DFT results

At the PBE level, Al1 La1 Lu1 O6 Sc1 in R3, No. 146 (in the ScLaBiAlO6 lattice) shows an effective mass of electrons of 1.36 m_e. At the LDA level, Al4 Ce1 in I4/mmm, No. 139 shows a calculated bandgap energy of 0.0 eV. At the LDA level, Nb1 Se3 Te1 W1 in P3m1, No. 156 (+1% equibiaxial strain in (0001)) shows an electronic density of states near the Fermi level (within about 0.2 eV) of 0.512 states/eV per atom. At the SevenNet-0 (machine-learned potential) level, SrCaPt3O8 in R3m shows an enthalpy of formation of -1.4 eV per atom. At the r²SCAN level, potassium fluoride (KF) in Fm-3m, No. 225 (+2.4% equibiaxial strain in (001)) (remark: without LO-TO splitting) shows a top zone-centre optical mode of 214 cm-1. In experiments on unstrained KF (Fm-3m), the highest zone-centre phonon is 185.8 cm⁻¹. According to PET-OMat-S (machine-learned potential), Co2 Ni1 Ru1 in P-6m2, No. 187 has a V/N of 12 Å3/atom. According to LDA, monoclinic aluminium niobate (in the GaNbO4 lattice) (remark: doubtful) has a hole effective mass mh* harmonically averaged over directions of 3.123 m_e. According to PET-MAD-S 1.6 (machine-learned potential), titanium mononitride (TiN) (-1% equibiaxial strain in (110)) has a strain energy per atom of 2.930 meV atom⁻¹ and a mean in-plane stress (negative in compression) of -5.027 GPa.